Computed values

In experiments on Ir (Fm-3m), the volume is 14.15 Å³/atom (diffraction). vdW-DF-C09 gives Ir (Cmcm) an average volume per atom of 14 Å³ per atom.
EAM (force field) gives Pt2Mo3Ta3 (R32) a bulk modulus K of 231 GPa.
SevenNet-l3i5 (machine-learned potential) gives LiCsGeF6 (P312) (biaxial ε∥ = -3%, (0001) plane) an average volume per atom of 17 Å³ per atom.
hybrid DFT (HSE06) gives ordered Ge0.4Sn0.6 (R3m) (biaxial ε∥ = +4.5%, (0001) plane) an average volume per atom of 32 Å³ per atom.
PET-MAD-S 1.6+D3(BJ) (machine-learned potential) predicts that MoCaN2 (P63/mmc) has a lowest Γ-point phonon frequency excluding acoustic modes (imaginary reported as negative) of 118.1 cm⁻¹.
MVS gives InAlO3 (R3c) an effective mass of electrons of 0.32 m₀.
SevenNet-l3i5 (machine-learned potential) gives AlAgCo2 (P3m1) (uniaxial [1-100] strain of +2%, laterally clamped) a strain energy of 3.449 meV per atom and a uniaxial stress σ (positive in tension) of 3.896 GPa.
DFT (r2SCAN) gives Nb3CuO8 (C2/c) a formation energy per atom of -2.6 eV/atom.
HSE12 gives ZnCuAgSiSe4 (I-4) (biaxial ε∥ = -0.5%, (100) plane) a calculated energy gap of 1.8 eV.
DFT (r2SCAN) predicts that Ta5Ru (C2/m) (-1.5% uniaxial strain along [010]) (remark: without LO-TO splitting) has a highest optical phonon frequency at Γ of 205 cm⁻¹.
DFT (PBEsol) gives AlIn2Ti3 (P4/mmm) a DOS near EF (about ±0.2 eV) of 0.961 states/eV per atom, a G_Hill of 60.29 GPa, an E_VRH of 153.5 GPa, a single-crystal elastic constant C11 of 187.6 GPa, a single-crystal elastic constant C12 of 61.66 GPa and a single-crystal elastic constant C13 of 89.93 GPa.
DFT-LDA gives Ge2SSeTe2 (Imm2) a formation energy per atom of 0.0 eV/atom.
MS0 predicts that Ti2VMo2 (R-3m) has a DOS near EF (about ±0.2 eV) of 1.248 states/eV per atom.
DFT (PBEsol) predicts that Ti2ZrHfN4 (Pmm2) has a bulk modulus K of 276 GPa.
SevenNet-l3i5+D3(BJ) (machine-learned potential) predicts that BiGaO2S (P4mm) has a bulk modulus K of 92 GPa.
Measurements on Hf2Al (I4/mcm) find a density of 10.283 g/cm³ (X-ray). DFT (r2SCAN) predicts that Hf2Al (Amm2) has a lattice parameter a of 4.735 Å, a b lattice parameter of 9.421 Å, a unit-cell parameter c of 5.440 Å, a calculated density of 10.51 g/cm³, a mean nearest-neighbour distance of 2.955 Å and an average distance from Hf to its 12 nearest neighbors of 3.086 Å.
hybrid DFT (HSE06) gives Y2MoWO8 (C2) a formation energy per atom of -2.8 eV/atom.
DFT (PBEsol) predicts that CaYCuAg (F-43m) has a DOS near EF (about ±0.2 eV) of 0.714 states/eV per atom, a Fermi-surface average of vF of 5.291 10⁵ m/s, a G_Hill of 27.51 GPa, an E_VRH of 71.76 GPa, a single-crystal elastic constant C11 of 90.42 GPa and a single-crystal elastic constant C12 of 46.30 GPa.
DFT (PBEsol) gives GaAlSrB2O7 (R3) a calculated lowest direct band-gap energy E_dir of 4.370 eV.
mBEEF gives AlGaB2N4 (R3m) (biaxial ε∥ = +2%, (0001) plane) a calculated energy gap of 3.5 eV.
DFT (r2SCAN) gives AlGaNP (Pmc21) (P = 6 GPa) a calculated lowest direct band-gap energy E_dir of 0.773 eV.
MS-B86bl predicts that TaLiF6 (Fm-3m) has a formation energy per atom of -3.1 eV/atom.
DFT (r2SCAN) gives wurtzite MgSe (P63mc) (biaxial ε∥ = -2.4%, (10-10) plane) a strain energy of 6.915 meV per atom and a mean in-plane normal stress in the tension-positive convention of -1.736 GPa.
hybrid DFT (HSE06) gives CuAgTi2 (P4mm) a DOS near EF (about ±0.2 eV) of 0.452 states/eV per atom, a Fermi-surface average of vF of 4.670 10⁵ m/s, a G_Hill of 59.83 GPa, an E_VRH of 156.0 GPa, a single-crystal elastic constant C11 of 185.0 GPa and a single-crystal elastic constant C12 of 106.5 GPa.